1. monoclinic germanium phosphide (C2/m, No. 12): revTPSS cell volume per atom 22.0 Å³ per atom [lab value: volume = 20.75 Å³/atom (90 K, diffraction)]